{"compound": "ZnSnS2", "space_group": "P-6m2", "system": "P = 0.5 GPa", "method": "HSE06@PBE", "computed energy gap [eV]": 1.04}
{"compound": "HgCd4S5", "space_group": "P3m1", "system": "uniaxial strain ε = -0.8% along [0001]", "method": "PBEsol", "mean transverse normal strain [%]": 0.266}
{"compound": "wurtzite ZnO", "space_group": "P63mc", "system": "-2% uniaxial strain along [11-20]", "method": "PET-MAD-S 1.6 (machine-learned potential)", "volume [Å^3/atom]": 11.7, "measured": "unstrained ZnO (P63mc): volume 11.80 Å³/atom (diffraction)"}
{"compound": "PbSe", "space_group": "Fm-3m", "system": "using the BaSe cell parameters", "method": "PET-OMAD-S (machine-learned potential)", "vL (polycrystal) [km s⁻¹]": 2.297, "vt (polycrystal) [km s⁻¹]": 1.483, "Debye temperature from elastic wave velocities [K]": 147.7, "measured": "unstrained PbSe (NaCl type, Fm-3m): longitudinal speed of sound 3220 m/s, transverse speed of sound 1760 m/s, or 1.76 km/s, Debye temperature 191 K"}
{"compound": "tetragonal ZrO2", "system": "(110) plane strained biaxially by -0.75%", "method": "GW (G0W0@PBE)", "computed smallest direct gap [eV]": 5.553, "measured": "ZrO2 (tetragonal, P42/nmc): smallest direct gap 5.87 eV (film, nanostructure, 5 nm layers in Al2O3 nanolaminate, Al2O3 absorption subtracted, optical transmission and reflection)"}
{"compound": "Cd3STe2", "space_group": "P3m1", "method": "PBEsol", "bulk elastic modulus [GPa]": 46}
{"compound": "tetragonal Mn2Sb", "space_group": "P4/nmm", "method": "MACE-MPA-0 (machine-learned potential)", "remark": "not the ground state", "volume [Å^3/atom]": 16.7, "measured": "volume 18.17 Å³/atom (diffraction)"}
{"compound": "Zn4CdS5", "space_group": "R3m", "system": "+3% [0001]/[1-100] shear strain", "method": "PBEsol", "average nearest-neighbor distance ⟨dNN⟩ [Å]": 2.336, "shortest Cd nearest-neighbour distance [Å]": 2.466, "distance from Cd to its farthest first-shell neighbor [Å]": 2.508}